Calculated properties

| crystal | space group | system | method | remark | result | experimental value |
|---|---|---|---|---|---|---|
| VW<sub>2</sub>NbS<sub>8</sub> | Pmm2 | ε_[100] = +1%, uniaxial | PBE+D3(BJ) | - | longest distance from V to its first shell of neighbours 2.370 Å; mean transverse strain -0.174 % | - |
| B1 Cl2 K1 O3 Zn2 | R32 | -0.8% biaxial strain parallel to (0001) | PET-OMat-S (machine-learned potential) | - | energy relative to the unstrained cell 0.778 meV/atom; mean in-plane stress, positive in tension -0.736 GPa | - |
| cubic Mg<sub>2</sub>Sn | - | at a pressure of 1 GPa | MACE-MPA-0 (machine-learned potential) | - | lowest optical phonon at the zone centre (negative if imaginary) 197.1 cm⁻¹ | - |
| NbV<sub>2</sub>Si<sub>6</sub> | C222 | - | MACE-MPA-0 (machine-learned potential) | without LO-TO splitting | highest zone-center phonon frequency 408 cm-1 | - |
| NiAs-type MgTe | P6<sub>3</sub>/mmc | - | GW (G₀W₀@PBEsol) | - | calculated smallest direct gap 2.911 eV | MgTe (F-43m): band gap 3.5 eV (quoted in the Experimental column of Table 1) |
| TaRuCN | P-6 | - | r2SCAN meta-GGA | - | volume 11.2 Å³/atom | - |
| Ga8N7As | F-43m | - | SevenNet-l3i5 (machine-learned potential) | - | volume 12.9 Å³/atom | - |
| YInGa<sub>2</sub>O<sub>6</sub> | P-3m1 | - | DFT-LDA | - | calculated band gap 1.86 eV | - |
| CsRbSn<sub>2</sub>Cl<sub>6</sub> | P4/mmm | - | PET-OMAD-S+D3(BJ) (machine-learned potential) | - | lowest optical phonon at the zone centre (negative if imaginary) -28.30 cm⁻¹ | - |
| NbCo<sub>2</sub> | P-3m1 | constrained to the VCo<sub>2</sub> lattice | LAK | - | density of states at the Fermi level 0.714 states/eV per atom; mean Fermi velocity 4.463 10⁵ m/s; spin polarisation near the Fermi level -39.77 %; largest spin moment on one atom 1.644 μB | - |
| ordered Sc<sub>0.5</sub>Al<sub>0.5</sub>N | P4/mmm | - | DFT (PBEsol) | - | bulk modulus 227 GPa | - |
| orthorhombic NaOH | - | ε_[100] = -1.5%, uniaxial | WC | - | calculated band gap 2.74 eV | - |